Calculations on LaMg3Sb3 (R-3) with HSE06 hybrid DFT yield a computed direct band gap of 1.75 eV.

With HSE06 hybrid DFT, we obtain for cubic S₃SeZn₄ (P4̄3m, No. 215) a formation energy per atom of -0.9 eV per atom.

With r2SCAN meta-GGA, we obtain for tetragonal CoFe₃Ir₂Si₂ (P4̄m2, No. 115) a largest site-resolved magnetic moment of 3.14 μB, a saturation magnetisation μ_0M_s of 1.30 T, a magnitude of the spin polarization at the Fermi level of 77 % and an energy advantage of parallel spin alignment over the best alternative arrangement of 89 meV per magnetic atom.

With r2SCAN meta-GGA, we obtain for antiperovskite Mn3IrN (Pm-3m) an energy gain of noncollinear order over the lowest collinear state of 0.0 meV per magnetic atom, an energy lowering due to spin noncollinearity with the structure frozen of 0.0 meV per magnetic atom, an E(lowest coplanar or collinear) − E(noncoplanar) of 0.0 meV per magnetic atom, an energy gain ΔE of the lowest spin order identified, collinear or noncollinear, vs. the candidate's own order of 29.9 meV per magnetic atom, a resultant moment per magnetic site with spin orientations relaxed of 0.00 μB and a magnetization allowing for noncollinear spins of 0.00 T.

In experiments on Rb2PbO3 (Cmc21), the volume is 20.34 Å³/atom (diffraction). Calculations on Rb2PbO3 (Cmc21) with DFT (PBE) yield an average volume per atom of 21 Å3/atom.

With DFT (PBE), we obtain for monoclinic NaO₄V₂ (C2/m, No. 12) a net magnetization of 0.0 Bohr magnetons per atom.

Calculations on L21 FeGaNi₂ with r2SCAN meta-GGA yield a ρ_calc of 8.68 g/cc, a formation energy ΔEcp relative to the most competing phases of 29 meV atom⁻¹, a cohesive energy (E_coh) of 4.44 eV per atom and a DOS at the Fermi level of 0.92 per eV per atom.

With r2SCAN+D4, we obtain for monoclinic Br₄ITa (C2/m, No. 12) a net magnetization of 0.0 Bohr magnetons per atom.